Computed values

Ga$_4$HgSb$_4$Te (Cm, No. 8) by HSE06 → calculated E$_{gap}$ 0.48 eV
InScLaMg (F-43m, No. 216), neutral Mg monovacancy, 32-atom supercell, elemental reference states by HSE06 (remark: doubtful: it includes the strain energy of another functional's geometry) → defect formation enthalpy ΔH$_f$ 0.76 eV
Ga$_2$CoFe$_4$ (R-3m, No. 166) by PBEsol → bulk modulus 168 GPa
Cu$_2$USi$_2$ (I4/mmm, No. 139) by r2SCAN → mean density of states in a window of roughly ±0.4 eV centred on E$_F$ 0.606 states/eV per atom, spin polarization near the Fermi level 64.37 %, maximum local spin moment 2.330 Bohr magnetons [experiment: ordered moment 2 μB (for U, neutron powder diffraction)]
BiInAu (P6$_3$mc, No. 186) by PBEsol → lowest zone-center optical phonon frequency (negative if imaginary) 28.11 1/cm
SnGa$_2$Co$_2$(0001) surface (P-3m1, No. 164), 4.9 Å slab by HSE06 → mean density of states in a window of roughly ±0.2 eV centred on E$_F$ 0.473 states/eV per atom
ZnLiCl$_3$ (Cmc2$_1$, No. 36), ultrathin sheet, number of layers: 1 by rVV10 → electron effective mass m* 0.51 m_e
FeLaF$_6$(001) surface (Fm-3m, No. 225), 8.5 Å slab by HSE06 → IP 9.61 eV
Hg$_2$Cd$_4$Se$_3$Te$_3$ (P3m1, No. 156), Au substitutional on Hg (next to 1 Se and 3 Te), 1 out of 6 by PBE0 (remark: doubtful) → calculated HOMO-LUMO energy gap ΔE$_{HL}$ 0.000 eV, total magnetization of the cell 0.000 Bohr magnetons, maximum local spin moment 0.000 Bohr magnetons
In$_9$Y$_2$La (P4/mmm, No. 123), Sc substitutional on Y, 1 out of 4 by optB88-vdW → mean density of states in a window of roughly ±0.4 eV centred on E$_F$ 0.452 states/eV per atom
AlB2-type TiB$_2$, Pt substitutional on Ti, 1 out of 8 by OFR2 (remark: doubtful: it includes the strain energy of another functional's geometry) → energy of substitution 5.35 eV
HfTaS2Se2 (C2/m), sheet, 4 layers by r²SCAN+rVV10+SOC → work function φ 5.09 eV
Ta4MoWO12 (C2/m) by PET-OMat-S (machine-learned potential) → Γ-point frequency of the computational cell's topmost phonon branch 651.3 1/cm
BiLa$_3$O$_6$ (R-3, No. 148), Br substitutional on O (site 2 of 2), 1 out of 24 by r2SCAN → energy of substitution 2.42 eV
AuCu$_5$Co$_4$Hf$_6$ (Amm2, No. 38) by PET-OMat-S (machine-learned potential) → mean atomic volume 15.7 A^3/atom
CrMn$_4$Ti$_3$ (Im-3m, No. 229) by MACE-MPA-0 (machine-learned potential) → mean atomic volume 12.8 A^3/atom
Zn2VO4 (C2/m), (100) surface, 15.2 Å film by PBEsol → total magnetic moment per atom 0.14 Bohr magnetons per atom
NiTiHf (Pnma, No. 62) by HSE06 → mean density of states in a window of roughly ±0.4 eV centred on E$_F$ 0.492 states/eV per atom
Ga4Se3S (P-6m2), neutral Se vacancy (site 3 of 3), 48-atom cell by r²SCANh → calculated largest gap near E$_F$ 1.117 eV, calculated HOMO-LUMO energy gap ΔE$_{HL}$ 1.117 eV
SnInAu$_2$ (Pmmn, No. 59) by PET-OMAD-S (machine-learned potential) → mean atomic volume 22.1 A^3/atom
Al$_2$Ag$_2$La(100) surface (I4/mmm, No. 139), 6.7 Å slab by HSE06 → calculated E$_{gap}$ 0.00 eV
PbMg$_5$Ge$_6$O$_{18}$ (C2/c, No. 15), dopants on mutually distant sites by LDA (remark: doubtful: it includes the strain energy of another functional's geometry) → E$_{int}$ of the pair (< 0 for attraction) -0.147 eV
GaZr$_3$O (Cmcm, No. 63) by PBEsol (remark: without LO-TO splitting) → highest-frequency Γ mode without LO–TO splitting 461 1/cm
Al$_5$Ni$_2$Co$_2$Ir(110) surface (P4mm, No. 99), 4.1 Å slab by HSE06 (remark: doubtful: it includes the strain energy of another functional's geometry) → surface formation energy 1.84 J m-2
Ga$_4$AuPt$_3$Ba$_2$ (P-4m2, No. 115), neutral Pt monovacancy (5-fold site), periodic cell with 30 atoms by HSE06 → mean density of states in a window of roughly ±0.4 eV centred on E$_F$ 0.440 states/eV per atom
ZrTeS$_4$ (P2/m, No. 10), ultrathin sheet, 3 ML by HISS+SOC (remark: doubtful) → electron effective mass m* 0.23 m_e
Pd$_6$TaTe (P4/mmm, No. 123), Pt substitutional on Pd (next to 8 Pd and 4 Ta), 1 out of 24 by TM (remark: doubtful: it includes the strain energy of another functional's geometry) → energy of substitution -0.28 eV
CuNi$_9$Fe$_2$ (P4/mmm, No. 123), neutral H interstitial, periodic cell with 48 atoms by PBEsol → mean density of states in a window of roughly ±0.4 eV centred on E$_F$ 0.904 states/eV per atom, spin polarization near the Fermi level -51.41 %, total magnetization of the cell 42.61 Bohr magnetons, maximum local spin moment 2.818 Bohr magnetons
Ag$_2$MgSiSSe$_3$ (Cm, No. 8), Br substitutional on Se (site 1 of 2), 1 out of 12 by HSE06 → calculated largest gap near E$_F$ 0.947 eV, calculated HOMO-LUMO energy gap ΔE$_{HL}$ 0.947 eV, total magnetization of the cell 1 Bohr magnetons, maximum local spin moment 0.255 Bohr magnetons
RuMnCrSb (F-43m, No. 216), neutral Cr monovacancy, periodic cell with 32 atoms by r2SCAN → average outward displacement of the defect's nearest neighbors -0.132 Å, maximum change in position of a host atom 0.154 Å
YFeGe (I4/mmm) by PBEsol → formation enthalpy -0.59 eV per atom
CdNa$_6$Ge$_2$(010) surface (C2/m, No. 12), 10.4 Å slab by PBEsol → mean density of states in a window of roughly ±0.2 eV centred on E$_F$ 0.217 states/eV per atom